Relaxed structures from a DFT study of interstitial Ru in PbS (Fm-3m)

They can include metastable forms and reference structures, such as a clean host or a free molecule. Learned potentials proposed many of the starting structures, and made any amorphous part.

A periodic cell (Pb27RuS27, charge +2), relaxed in r2SCAN+rVV10:
55
Lattice="8.9129 0 -8.9129 0 8.9129 -8.9129 8.9129 8.9129 0" pbc="T T T"
S 12.157 11.768 -14.966
Pb 8.923 11.834 -14.905
Pb 14.871 17.766 -14.895
S 8.951 8.909 -14.833
S 14.681 14.579 -14.677
Ru 12.92 13.431 -13.329
S 14.672 12.161 -12.06
S 9.101 5.953 -11.854
Pb 8.854 8.887 -11.909
S 5.98 9.087 -11.879
S 11.904 9.054 -11.865
Pb 6.087 6.044 -11.816
S 8.864 11.887 -11.843
Pb 11.606 11.706 -11.716
S 12.089 15.039 -11.742
Pb 8.836 5.937 -8.97
S 5.951 11.862 -9.024
S 11.881 11.871 -9.023
Pb 14.89 11.857 -8.955
S 8.933 2.973 -8.9
S 2.997 8.91 -8.902
Pb 5.923 8.905 -8.941
S 8.935 8.911 -8.889
Pb 11.87 8.909 -8.923
S 14.871 8.889 -8.89
Pb 2.999 11.872 -8.897
Pb 8.86 11.874 -8.897
S 8.951 14.845 -8.863
Pb 5.95 14.857 -8.914
Pb 11.881 14.865 -8.939
S 5.962 5.9 -8.785
S 11.898 5.946 -8.776
Pb 11.588 6.098 -6.137
S 6.076 2.793 -6.048
Pb 5.908 5.891 -5.954
Pb 3.008 8.916 -5.97
Pb 8.855 8.925 -5.964
Pb 6.084 11.751 -6.034
Pb 8.883 14.825 -5.958
Pb 2.969 2.992 -5.934
S 2.914 5.85 -5.851
S 8.868 5.969 -5.926
S 5.965 8.718 -5.915
S 11.881 8.761 -5.942
S 9.088 11.888 -5.922
Pb 2.992 0.023 -2.994
Pb 0.028 2.99 -2.989
Pb 5.93 2.995 -2.987
S 2.938 3.082 -3.037
Pb 2.977 5.939 -3.021
Pb 8.912 5.97 -2.972
Pb 5.972 8.949 -2.976
S 8.967 8.938 -2.955
S 6.066 6.118 -2.842
Pb 8.905 8.905 -0.025

A periodic cell (Pb27RuS27, charge +2, atomic moments summing to 1.6 μB), relaxed in r2SCAN+rVV10:
55
Lattice="8.9129 0 -8.9129 0 8.9129 -8.9129 8.9129 8.9129 0" pbc="T T T"
S 11.943 12.041 -14.918
S 8.942 8.919 -14.834
S 14.591 14.519 -14.582
Ru 13.104 13.117 -13.097
S 9.046 5.938 -11.883
Pb 8.865 8.866 -11.913
S 5.971 9.073 -11.871
S 14.918 12.055 -11.919
Pb 8.947 14.872 -11.886
S 11.977 14.947 -11.944
Pb 6.134 6.127 -11.769
S 11.885 8.978 -11.842
S 8.963 11.853 -11.829
Pb 11.6 11.601 -11.605
S 11.922 5.941 -9.022
S 5.951 11.891 -8.982
S 11.86 11.857 -8.957
Pb 11.868 14.87 -8.973
S 8.916 2.982 -8.894
Pb 8.895 5.93 -8.911
S 3.005 8.914 -8.909
Pb 5.92 8.897 -8.929
S 8.939 8.91 -8.893
Pb 11.86 8.859 -8.899
S 14.881 8.927 -8.903
Pb 8.862 11.869 -8.874
Pb 14.875 11.859 -8.931
S 8.96 14.851 -8.928
S 5.971 5.931 -8.815
Pb 11.753 6.103 -6.147
Pb 6.077 11.714 -6.105
S 6.001 2.785 -5.985
Pb 8.915 2.945 -5.982
Pb 5.944 5.903 -5.963
S 2.829 6.052 -6.005
Pb 2.937 8.936 -6.007
Pb 8.876 8.882 -5.968
Pb 14.84 8.889 -5.972
Pb 8.913 14.868 -5.979
Pb 2.969 2.99 -5.939
S 8.822 5.925 -5.934
S 5.959 8.745 -5.923
S 11.914 9.055 -5.939
S 8.991 11.886 -5.929
Pb 5.92 3 -2.997
S 3.029 3.055 -3.022
Pb 3.005 5.938 -3.023
Pb 5.965 8.94 -2.98
S 8.946 8.913 -2.961
Pb 11.887 8.913 -3.021
Pb 8.915 11.897 -3.005
S 6.032 6.067 -2.82
Pb 2.979 2.984 -0.03
Pb 5.954 5.961 -0.014
Pb 8.902 8.917 -0.033

A periodic cell (Pb27RuS27, charge +4, atomic moments summing to 1.7 μB), relaxed in r2SCAN+rVV10:
55
Lattice="8.9129 0 -8.9129 0 8.9129 -8.9129 8.9129 8.9129 0" pbc="T T T"
Pb 14.881 14.894 -17.793
Pb 11.814 8.92 -14.924
S 11.789 12.222 -14.948
Pb 17.786 14.894 -14.888
S 8.88 8.949 -14.843
S 14.57 14.571 -14.577
Ru 13.369 12.874 -13.367
S 12.17 14.572 -12.159
S 9.066 5.94 -11.899
S 11.911 8.822 -11.89
Pb 8.911 8.862 -11.889
S 5.974 9.135 -11.853
S 9.024 11.888 -11.878
Pb 8.949 14.895 -11.858
Pb 14.911 8.916 -11.827
S 14.95 12.212 -11.788
Pb 6.117 6.204 -11.713
Pb 11.666 11.543 -11.671
S 11.913 5.928 -9.057
S 11.885 11.875 -9.022
Pb 11.852 14.888 -8.953
Pb 5.959 2.971 -8.871
S 8.917 2.987 -8.909
Pb 8.912 5.949 -8.913
S 2.984 8.945 -8.947
Pb 5.938 8.861 -8.917
S 8.92 8.922 -8.908
Pb 11.876 8.854 -8.924
S 14.85 8.956 -8.863
Pb 8.911 11.873 -8.915
S 8.922 14.843 -8.909
S 5.93 5.937 -8.768
S 5.947 11.886 -8.803
Pb 6.155 11.547 -6.158
S 2.806 6.098 -6.102
Pb 11.705 6.199 -6.12
Pb 8.861 2.973 -5.962
Pb 8.903 8.855 -5.95
S 11.866 9.131 -5.961
S 5.87 2.872 -5.87
Pb 2.974 2.978 -5.939
Pb 5.932 5.94 -5.939
S 8.763 5.931 -5.917
S 5.934 8.821 -5.917
Pb 14.825 8.907 -5.93
S 8.803 11.879 -5.942
S 3.043 2.873 -3.04
Pb 0.042 2.974 -2.956
Pb 5.934 2.987 -2.981
Pb 2.978 5.94 -2.981
Pb 11.899 8.906 -3.002
S 8.961 8.958 -2.978
S 6.111 6.099 -2.808
Pb 2.948 2.971 -0.051
Pb 8.905 8.914 -0.008

A periodic cell (Pb27RuS27), relaxed in r2SCAN+rVV10 with forces of up to 0.12 eV/Å left:
55
Lattice="8.9129 0 -8.9129 0 8.9129 -8.9129 8.9129 8.9129 0" pbc="T T T"
S 11.967 12 -14.969
S 8.929 8.911 -14.852
Pb 8.953 11.853 -14.899
Pb 14.84 17.782 -14.847
S 14.64 14.589 -14.619
Ru 13.114 13.264 -13.076
S 14.993 11.997 -11.963
S 9.105 5.931 -11.918
Pb 8.867 8.84 -11.904
S 5.958 9.083 -11.926
S 11.866 9.059 -11.854
Pb 8.953 14.862 -11.879
S 11.942 15.099 -11.929
S 8.985 11.84 -11.84
Pb 6.041 5.996 -11.704
Pb 11.651 11.682 -11.646
S 11.89 5.935 -9.088
S 11.836 11.841 -8.97
S 5.929 11.856 -9.026
Pb 14.883 11.85 -8.952
Pb 11.872 14.863 -8.955
S 8.891 2.976 -8.895
Pb 8.906 5.917 -8.913
Pb 11.886 8.847 -8.874
S 2.968 8.901 -8.913
Pb 5.931 8.883 -8.904
S 8.902 8.906 -8.901
S 14.857 8.908 -8.936
Pb 2.995 11.899 -8.915
Pb 8.85 11.868 -8.857
S 8.93 14.872 -8.944
Pb 8.912 17.812 -8.925
S 5.938 5.907 -8.747
S 2.82 6.062 -6.063
S 6.043 2.776 -6.039
S 8.762 5.913 -5.967
Pb 11.733 5.993 -6.031
S 5.964 8.734 -5.97
Pb 2.955 8.936 -5.99
S 11.922 9.077 -5.956
Pb 5.972 11.765 -5.977
Pb 2.988 3.006 -5.939
Pb 0.01 5.935 -5.946
Pb 5.899 5.869 -5.902
Pb 8.898 8.884 -5.947
S 9.029 11.866 -5.933
S 3.065 3.123 -3.052
Pb 2.99 0.039 -3.01
Pb 5.934 3.006 -2.992
Pb 3.034 5.953 -3.036
Pb 5.976 8.927 -2.962
S 8.916 8.901 -2.964
Pb 8.917 11.893 -3.003
S 6.068 6.062 -2.811
Pb 5.949 5.935 -0.013

A periodic cell (Pb27RuS27, charge +1, atomic moments summing to 0.9 μB), relaxed in r2SCAN+rVV10 with forces of up to 0.30 eV/Å left:
55
Lattice="8.9129 0 -8.9129 0 8.9129 -8.9129 8.9129 8.9129 0" pbc="T T T"
S 8.939 8.895 -14.851
Pb 8.912 11.83 -14.903
S 12.05 11.952 -14.889
Pb 14.839 17.76 -14.854
S 14.599 14.612 -14.614
Ru 12.993 13.484 -13.049
S 14.872 11.989 -12.033
S 9.098 5.94 -11.914
Pb 8.868 8.866 -11.909
S 5.974 9.023 -11.902
S 11.896 9.054 -11.874
S 8.927 11.857 -11.862
Pb 8.925 14.852 -11.885
S 11.902 15.146 -11.826
Pb 6.132 6.02 -11.704
Pb 11.631 11.66 -11.641
S 11.951 5.935 -9.062
S 5.947 11.856 -9.033
S 8.921 2.963 -8.912
Pb 8.895 5.92 -8.924
S 2.992 8.909 -8.916
Pb 5.931 8.893 -8.914
S 8.929 8.89 -8.911
Pb 11.892 8.87 -8.89
S 14.873 8.893 -8.925
Pb 14.895 11.832 -8.927
Pb 3.002 11.882 -8.917
Pb 8.874 11.859 -8.887
S 11.873 11.853 -8.939
S 8.959 14.831 -8.931
Pb 11.869 14.858 -8.924
Pb 8.927 17.804 -8.937
S 5.976 5.9 -8.778
Pb 11.653 6.036 -6.159
S 6.04 2.789 -6.036
S 8.77 5.901 -5.95
S 2.823 5.997 -5.997
S 5.96 8.748 -5.952
Pb 2.978 8.933 -5.991
Pb 8.889 8.892 -5.954
S 11.913 8.987 -5.958
Pb 6.033 11.787 -6.028
Pb 8.93 14.849 -5.958
Pb 2.984 2.981 -5.937
Pb 5.904 5.884 -5.926
S 9.045 11.86 -5.937
Pb 2.985 0.093 -3.002
Pb 5.93 2.983 -2.993
S 3.01 3.128 -3.015
Pb 3.011 5.963 -3.024
Pb 5.978 8.931 -2.987
S 8.939 8.917 -2.974
Pb 8.905 11.888 -3.001
S 6.039 6.033 -2.814
Pb 5.951 5.933 -0.017

A periodic cell (Pb27RuS27, charge +1, atomic moments summing to 2.5 μB), relaxed in r2SCAN+rVV10:
55
Lattice="8.9129 0 -8.9129 0 8.9129 -8.9129 8.9129 8.9129 0" pbc="T T T"
S 11.98 11.946 -14.872
S 8.959 8.922 -14.83
S 14.792 14.706 -14.749
Ru 13.04 13.139 -13.022
S 9.011 5.976 -11.872
Pb 8.855 8.882 -11.928
S 5.983 9.022 -11.877
S 8.829 11.918 -11.855
S 14.883 11.967 -11.932
S 11.933 14.94 -11.879
Pb 6.096 6.096 -11.839
S 11.927 8.817 -11.847
Pb 11.538 11.522 -11.565
S 11.921 5.967 -8.977
S 5.968 11.894 -8.989
S 8.934 2.984 -8.891
S 5.978 5.949 -8.868
Pb 8.89 5.938 -8.924
S 3.014 8.93 -8.891
Pb 5.915 8.909 -8.938
S 8.956 8.921 -8.891
Pb 11.863 8.857 -8.902
S 14.892 8.925 -8.909
Pb 8.845 11.886 -8.887
Pb 14.857 11.879 -8.947
S 8.957 14.86 -8.91
Pb 11.876 14.851 -8.943
S 11.906 11.905 -8.839
Pb 11.812 6.07 -6.107
Pb 6.038 11.81 -6.083
S 6.028 2.867 -5.996
Pb 8.916 2.962 -5.977
Pb 5.936 5.921 -5.98
S 2.937 6.018 -5.977
Pb 2.951 8.918 -5.989
Pb 8.874 8.893 -5.98
Pb 14.852 8.899 -6.003
Pb 8.892 14.863 -5.989
Pb 2.958 2.984 -5.933
S 8.898 5.949 -5.933
S 5.983 8.81 -5.933
S 11.935 8.998 -5.931
S 9.007 11.897 -5.935
Pb 5.9 2.998 -3.009
Pb 2.991 5.902 -3.031
Pb 8.915 5.944 -2.997
Pb 5.937 8.927 -3.013
S 8.947 8.935 -2.952
Pb 11.849 8.922 -3.013
Pb 8.899 11.888 -3.009
S 2.965 2.968 -2.949
S 6.015 6.041 -2.905
Pb 2.965 2.972 -0.019
Pb 5.955 5.96 -0.023
Pb 8.894 8.92 -0.043

A periodic cell (Pb27RuS27, charge +3, atomic moments summing to 0.8 μB), relaxed in r2SCAN+rVV10:
55
Lattice="8.9129 0 -8.9129 0 8.9129 -8.9129 8.9129 8.9129 0" pbc="T T T"
Pb 14.882 14.886 -17.79
S 11.762 12.197 -14.977
Pb 11.813 8.936 -14.927
Pb 17.787 14.889 -14.887
S 8.879 8.933 -14.842
S 14.58 14.598 -14.582
Ru 13.371 12.889 -13.365
S 12.164 14.598 -12.15
S 9.073 5.947 -11.897
S 11.915 8.835 -11.892
Pb 8.912 8.86 -11.89
S 9.046 11.879 -11.866
Pb 8.95 14.889 -11.857
Pb 14.906 8.937 -11.832
S 5.983 9.126 -11.845
S 14.979 12.191 -11.761
Pb 6.104 6.163 -11.726
Pb 11.691 11.572 -11.698
S 11.907 5.936 -9.068
S 11.875 11.869 -9.047
Pb 11.853 14.884 -8.953
Pb 8.907 0.017 -8.919
Pb 5.939 2.979 -8.89
S 8.918 2.991 -8.909
Pb 8.91 5.925 -8.916
S 2.985 8.93 -8.948
Pb 5.936 8.859 -8.915
S 8.921 8.918 -8.907
Pb 11.871 8.855 -8.93
S 14.855 8.938 -8.86
Pb 8.912 11.867 -8.914
S 8.918 14.852 -8.91
S 5.931 5.945 -8.758
S 5.96 11.876 -8.781
S 2.808 6.11 -6.101
Pb 11.718 6.155 -6.107
Pb 6.128 11.574 -6.133
Pb 8.897 8.857 -5.956
S 11.862 9.124 -5.965
S 8.778 11.873 -5.953
S 5.851 2.884 -5.851
Pb 2.985 2.982 -5.927
Pb 8.885 2.976 -5.943
Pb 5.918 5.931 -5.929
S 8.754 5.939 -5.922
S 5.932 8.835 -5.914
Pb 14.819 8.911 -5.923
S 3.063 2.884 -3.061
Pb 0.023 2.98 -2.977
Pb 5.922 2.983 -2.992
Pb 2.986 5.931 -2.995
S 8.967 8.94 -2.972
Pb 11.905 8.911 -3.008
S 6.109 6.112 -2.809
Pb 2.969 2.976 -0.03

A periodic cell (Pb27RuS27, charge +3, atomic moments summing to 2.5 μB), relaxed in r2SCAN+rVV10:
55
Lattice="8.9129 0 -8.9129 0 8.9129 -8.9129 8.9129 8.9129 0" pbc="T T T"
Pb 14.873 14.89 -17.784
S 11.808 12.201 -14.933
Pb 17.781 14.89 -14.878
S 8.897 8.933 -14.843
Pb 14.831 17.793 -14.846
S 14.661 14.668 -14.661
Ru 13.37 12.879 -13.366
S 12.082 14.674 -12.07
S 9.029 5.931 -11.892
S 11.892 8.812 -11.878
Pb 8.902 8.857 -11.893
S 5.961 9.123 -11.864
S 8.946 11.885 -11.878
Pb 8.955 14.893 -11.865
Pb 11.894 17.793 -11.908
S 14.936 12.194 -11.803
Pb 6.079 6.195 -11.749
Pb 11.643 11.569 -11.644
S 11.903 5.921 -9.02
Pb 11.862 14.889 -8.96
Pb 5.953 2.972 -8.865
S 8.917 2.986 -8.91
Pb 8.91 5.949 -8.916
S 2.984 8.93 -8.932
Pb 5.933 8.858 -8.924
S 8.919 8.927 -8.908
Pb 11.873 8.852 -8.92
S 14.854 8.938 -8.88
S 5.948 11.883 -8.883
Pb 8.91 11.882 -8.916
S 11.885 11.877 -8.942
S 8.919 14.845 -8.908
S 5.935 5.928 -8.803
Pb 6.184 11.569 -6.182
S 2.855 6.089 -6.054
Pb 11.742 6.191 -6.082
Pb 8.858 2.97 -5.959
Pb 2.92 8.906 -5.995
Pb 8.906 8.853 -5.952
Pb 11.866 11.908 -5.96
S 5.903 2.901 -5.902
Pb 5.926 5.931 -5.935
S 8.802 5.924 -5.924
S 5.95 8.809 -5.933
S 11.881 9.122 -5.948
S 8.886 11.88 -5.942
S 3.014 2.904 -3.012
Pb 0.049 2.975 -2.962
Pb 5.951 2.997 -2.963
Pb 2.981 5.931 -2.985
S 8.946 8.94 -2.974
S 6.063 6.088 -2.853
Pb 5.975 8.906 -2.938
Pb 2.953 2.968 -0.056
Pb 8.906 8.906 -0.008

A periodic cell (Pb27RuS27, charge +3, atomic moments summing to 0.8 μB), relaxed in r2SCAN+rVV10 with forces of up to 0.12 eV/Å left:
55
Lattice="8.9129 0 -8.9129 0 8.9129 -8.9129 8.9129 8.9129 0" pbc="T T T"
S 11.846 11.877 -15.013
S 8.914 8.917 -14.876
S 14.838 14.862 -14.907
Pb 6 8.886 -14.842
Pb 8.956 11.89 -14.802
Pb 11.927 14.846 -14.792
Pb 11.807 12.088 -12.085
S 6.066 8.72 -11.966
Pb 8.925 3.008 -11.904
Pb 6.015 5.909 -11.887
S 8.898 5.942 -11.911
Pb 11.913 5.999 -11.901
Pb 3.003 8.95 -11.858
Pb 8.95 8.89 -11.919
Pb 6.004 11.864 -11.882
S 8.827 11.861 -11.929
Pb 8.962 14.864 -11.854
S 11.878 15.063 -11.908
S 12.099 9.254 -11.661
S 14.628 11.553 -11.577
Ru 13.318 10.298 -9.917
S 14.97 8.838 -9.086
S 11.861 11.973 -9.127
S 8.917 2.976 -8.976
S 8.92 14.861 -8.954
S 5.951 5.928 -8.937
Pb 8.954 5.927 -8.888
Pb 3.03 5.967 -8.916
S 11.873 6.026 -8.924
Pb 0.045 8.917 -8.914
Pb 5.973 8.928 -8.899
S 9.023 8.902 -8.9
S 3.064 8.97 -8.857
Pb 3.051 11.9 -8.899
Pb 8.973 11.896 -8.903
Pb 6.011 14.837 -8.898
S 5.936 11.851 -8.78
Pb 6.211 3.205 -8.669
Pb 11.664 8.671 -8.589
S 5.938 8.912 -6.062
S 8.899 5.936 -5.977
S 2.97 5.959 -5.995
Pb 3.006 8.936 -5.97
S 8.892 11.869 -6.015
Pb 2.981 3.019 -5.929
S 5.901 2.968 -5.861
Pb 5.988 5.934 -5.878
Pb 0.05 5.961 -5.935
Pb 8.91 8.908 -5.888
S 11.857 8.898 -5.892
Pb 6.006 11.894 -5.933
Pb 6.128 8.742 -3.155
S 2.83 3.173 -3.083
S 5.909 5.767 -2.995
S 9.041 8.923 -2.974

A periodic cell (Pb27RuS27, charge +2), relaxed in r2SCAN+rVV10 with forces of up to 0.11 eV/Å left:
55
Lattice="8.9129 0 -8.9129 0 8.9129 -8.9129 8.9129 8.9129 0" pbc="T T T"
Pb 11.888 11.867 -17.779
Pb 14.874 14.84 -17.769
S 14.636 14.975 -14.952
S 8.908 8.887 -14.873
Pb 5.95 8.901 -14.813
Pb 11.896 8.954 -14.832
Pb 8.941 11.898 -14.809
S 12.089 12.168 -14.694
Ru 13.858 13.301 -13.379
S 12.127 14.556 -12.053
S 9.011 5.933 -11.911
S 11.884 8.707 -11.92
S 5.961 8.763 -11.883
Pb 9.008 8.899 -11.855
Pb 5.981 11.882 -11.88
S 8.773 11.867 -11.917
Pb 2.987 8.869 -11.82
Pb 14.867 8.876 -11.827
Pb 11.78 11.751 -11.772
Pb 8.964 14.823 -11.845
Pb 6.254 6.09 -11.679
S 14.66 11.712 -11.741
S 5.951 5.905 -9.005
S 11.883 5.9 -9.025
S 8.901 14.816 -8.959
Pb 5.958 2.947 -8.898
S 8.933 2.945 -8.937
Pb 2.996 5.947 -8.901
Pb 9.008 5.923 -8.867
Pb 0.046 8.902 -8.878
S 2.984 8.891 -8.932
Pb 5.999 8.885 -8.877
S 8.917 8.887 -8.937
Pb 11.948 8.913 -8.87
S 14.859 8.882 -8.905
Pb 9.016 11.867 -8.921
S 5.987 11.845 -8.76
S 11.918 11.867 -8.79
S 2.873 6.111 -6.061
Pb 6.301 11.678 -6.105
S 8.751 5.889 -5.974
Pb 11.775 6.052 -5.983
S 11.898 9.092 -5.953
S 9.008 11.823 -5.994
Pb 3.047 2.99 -5.9
S 6.013 3.042 -5.85
Pb 5.972 5.913 -5.869
Pb 0.051 5.976 -5.945
Pb 9.01 8.876 -5.908
S 5.978 9.036 -5.945
S 6.049 5.81 -3.034
S 8.898 8.893 -2.999
S 2.886 2.783 -2.867
Pb 0.032 2.925 -2.906
Pb 3.018 5.894 -2.941

A periodic cell (Pb27RuS27, charge +2), relaxed in r2SCAN+rVV10 with forces of up to 0.26 eV/Å left:
55
Lattice="8.9129 0 -8.9129 0 8.9129 -8.9129 8.9129 8.9129 0" pbc="T T T"
Pb 9.597 9.481 -17.203
S 14.835 14.832 -15.019
S 11.859 11.895 -14.93
Pb 11.935 14.842 -14.851
Pb 8.928 5.949 -14.773
Pb 8.952 11.949 -14.75
Pb 14.871 17.796 -14.849
S 8.747 8.844 -14.571
S 5.846 8.868 -12.028
S 11.796 8.881 -11.981
S 14.789 11.862 -12
S 8.807 5.911 -11.905
S 8.816 11.848 -11.913
Pb 11.93 11.898 -11.889
S 11.774 14.833 -11.948
Pb 14.843 14.815 -11.947
Pb 11.937 17.792 -11.909
Pb 8.94 3.022 -11.836
Pb 8.922 8.902 -11.812
S 5.971 5.904 -9.066
S 3.31 8.84 -9.121
S 5.956 11.843 -9.056
S 8.867 3.213 -9.005
S 11.896 5.937 -8.991
Pb 3.099 5.95 -8.95
Pb 6.064 8.898 -8.952
S 15.12 8.91 -9.045
S 11.882 11.87 -8.98
Pb 6.043 3.016 -8.938
Pb 8.988 5.991 -8.889
Pb 11.923 8.954 -8.881
Pb 3.121 11.944 -8.925
Pb 9.024 11.909 -8.852
S 9.002 15.045 -8.875
S 9.119 9.046 -8.764
S 5.934 2.939 -6.079
S 5.885 8.879 -6.072
Pb 5.929 5.894 -6.009
S 8.878 5.942 -5.98
S 2.938 5.97 -6.025
S 11.835 8.911 -6.037
Pb 8.993 8.953 -5.954
S 8.89 11.876 -5.99
Pb 3.025 2.988 -5.932
Pb 3.068 8.922 -5.889
Pb 5.991 11.895 -5.942
Pb 8.881 5.801 -3.088
S 5.822 5.883 -3.136
Pb 5.823 8.856 -3.14
S 2.888 2.939 -3.02
Pb 5.922 2.918 -3.042
Pb 2.947 5.896 -3.033
S 8.823 8.922 -2.767
Ru 8.063 7.937 -0.909
Pb 5.876 5.802 -0.09

A periodic cell (Pb27RuS27, charge +1, atomic moments summing to 0.8 μB), relaxed in r2SCAN+rVV10:
55
Lattice="8.9129 0 -8.9129 0 8.9129 -8.9129 8.9129 8.9129 0" pbc="T T T"
S 9.035 8.979 -14.86
Pb 8.94 11.761 -14.761
Pb 11.966 14.763 -14.779
S 14.98 14.837 -14.766
S 12.032 11.8 -14.744
S 9.12 5.91 -12.131
Pb 8.917 8.933 -12.001
Pb 14.787 14.841 -11.957
Pb 11.938 11.812 -11.874
S 8.999 11.877 -11.941
S 6.012 8.929 -11.841
S 11.944 8.888 -11.809
S 14.928 11.902 -11.829
S 11.985 14.822 -11.779
Pb 8.266 6.402 -9.484
S 8.965 3.052 -9.067
Pb 17.766 8.928 -8.986
Pb 8.879 11.906 -8.973
S 8.681 14.939 -8.999
Pb 5.812 8.931 -8.934
Pb 11.824 8.862 -8.921
S 14.902 8.891 -8.875
S 9 9.089 -8.884
Pb 3.005 11.78 -8.889
S 6.003 11.834 -8.861
Pb 14.794 11.851 -8.904
Pb 11.778 14.797 -8.917
S 11.527 5.802 -8.764
S 2.997 8.818 -8.836
S 11.932 11.754 -8.838
S 5.602 5.839 -8.713
Ru 9.635 4.903 -7.835
S 9.042 6.134 -5.984
Pb 14.822 8.888 -5.974
Pb 8.92 8.977 -6.025
S 9.036 11.961 -6.035
Pb 8.926 14.842 -6.021
S 6.078 2.944 -5.893
Pb 5.927 5.886 -5.932
Pb 3.023 8.846 -5.926
S 6.05 8.903 -5.912
S 11.981 8.882 -5.881
Pb 5.964 11.829 -5.931
Pb 11.912 11.84 -5.943
S 3.1 5.897 -5.816
Pb 8.922 11.888 -3.054
Pb 5.906 2.938 -3.002
Pb 2.97 5.884 -2.981
Pb 8.882 5.938 -2.998
Pb 5.927 8.893 -3.009
S 8.977 8.913 -2.96
Pb 11.858 8.892 -3.012
S 3.035 2.929 -2.892
S 6.043 5.943 -2.898
Pb 5.896 5.939 -0.065

A periodic cell (Pb27RuS27, charge +1, atomic moments summing to 0.8 μB), relaxed in r2SCAN+rVV10:
55
Lattice="8.9129 0 -8.9129 0 8.9129 -8.9129 8.9129 8.9129 0" pbc="T T T"
Pb 14.777 14.808 -17.774
S 8.778 8.93 -14.871
Pb 11.96 14.695 -14.913
Pb 14.851 17.785 -14.878
S 11.903 11.677 -14.835
S 14.975 14.817 -14.82
S 8.965 6.031 -11.971
Pb 11.858 5.943 -11.9
S 6.104 8.878 -11.853
Pb 8.925 8.881 -11.937
Pb 11.896 11.887 -11.885
S 14.878 11.854 -11.852
Pb 14.827 14.838 -11.907
S 11.925 15.007 -11.934
Pb 3.063 8.96 -11.803
S 8.906 11.979 -11.843
S 12.001 9.023 -11.733
Pb 8.628 14.605 -11.65
S 11.873 5.889 -8.988
S 8.942 8.873 -8.971
S 8.884 14.788 -9.007
Pb 11.905 14.809 -8.951
S 8.931 2.926 -8.899
S 5.931 5.911 -8.872
Pb 8.921 5.91 -8.927
Pb 5.89 8.865 -8.926
Pb 11.872 8.883 -8.914
S 14.89 8.88 -8.886
Pb 2.94 11.837 -8.921
S 5.952 11.847 -8.869
Pb 8.885 11.807 -8.896
S 11.901 11.849 -8.9
Pb 14.831 11.841 -8.93
S 2.991 8.859 -8.79
S 9.012 5.915 -6.077
Pb 8.712 9.047 -6.112
Pb 8.885 2.958 -5.989
S 3.064 5.721 -5.996
Pb 5.947 5.883 -5.965
Pb 11.864 11.82 -5.96
S 5.97 2.939 -5.906
Pb 2.928 8.828 -5.943
S 5.829 8.864 -5.911
Pb 5.887 11.836 -5.949
S 8.943 11.947 -5.935
Pb 8.913 14.852 -5.941
S 11.624 8.595 -5.736
Ru 10.006 7.242 -4.309
Pb 5.869 2.887 -2.986
S 2.99 3.104 -2.96
Pb 5.95 8.894 -2.968
Pb 8.914 11.866 -3
S 5.96 5.88 -2.895
S 9.046 9.056 -2.932
Pb 8.886 8.893 -0.051

A periodic cell (Pb27RuS27), relaxed in r2SCAN+rVV10 with forces of up to 0.24 eV/Å left:
55
Lattice="8.9129 0 -8.9129 0 8.9129 -8.9129 8.9129 8.9129 0" pbc="T T T"
Pb 11.942 11.874 -17.756
Pb 8.903 8.859 -17.738
S 8.789 8.798 -14.86
S 11.718 11.862 -14.934
S 14.679 14.926 -14.94
Pb 11.92 8.926 -14.816
Pb 8.885 11.836 -14.788
Pb 14.817 11.955 -14.844
Ru 17.073 12.855 -13.179
S 15.192 12.055 -11.957
Pb 3.092 8.854 -11.853
S 11.836 8.898 -11.923
S 5.908 9.005 -11.931
S 9.131 11.735 -11.857
Pb 6.066 11.908 -11.875
Pb 14.884 14.845 -11.906
S 11.807 14.864 -11.933
Pb 8.949 8.821 -11.815
Pb 11.91 11.855 -11.846
Pb 8.934 14.758 -11.843
S 8.832 5.765 -11.74
S 11.812 5.909 -8.967
S 2.893 8.881 -8.96
S 14.771 8.912 -8.96
S 5.836 11.895 -8.997
S 11.771 11.863 -8.984
Pb 5.941 3.006 -8.906
Pb 2.995 5.935 -8.897
Pb 8.872 5.885 -8.877
S 5.86 5.981 -8.904
Pb 14.789 5.971 -8.918
Pb 5.967 8.915 -8.856
S 8.835 8.883 -8.938
Pb 11.888 8.907 -8.867
Pb 8.92 11.844 -8.904
S 8.822 14.828 -8.847
S 8.716 2.967 -8.719
S 5.812 2.977 -6.052
S 2.861 5.937 -5.994
Pb 0.008 6.032 -6.038
S 5.843 8.903 -5.975
S 11.777 8.879 -5.975
S 8.845 11.544 -6.029
Pb 2.98 2.991 -5.925
Pb 5.916 5.93 -5.92
Pb 11.847 5.948 -5.942
Pb 8.904 8.756 -5.877
Pb 14.801 8.949 -5.938
S 8.786 5.769 -5.849
S 3.315 3.038 -3.122
Pb 3.006 5.932 -2.974
S 5.875 6.074 -2.994
S 8.818 8.665 -3.006
Pb 6.003 8.946 -2.958
Pb 0.591 2.491 -2.506
